Simulation summary

Formula, Space group, Case, Theory, Volume [Å³/atom], lab value
BaTiO3, Amm2, -, DFT-PBE, 13.4, volume = 12.85 Å³/atom (diffraction)
pyrite-type palladium diselenide, -, +1.5% biaxial strain parallel to (110), DFT-PBEsol, 20.1, unstrained PdSe2 (Pbca): volume = 21.20 Å³/atom (diffraction)
Ru2Al9, "P2_1/c, #14", at 1.5 GPa, DFT-PBE, 16.3, -
smithsonite (zinc(II) carbonate), -, at 15 GPa, DFT-PBEsol, 8.5, ZnCO3 (R-3c) at ambient pressure: volume = 9.39 Å³/atom (diffraction)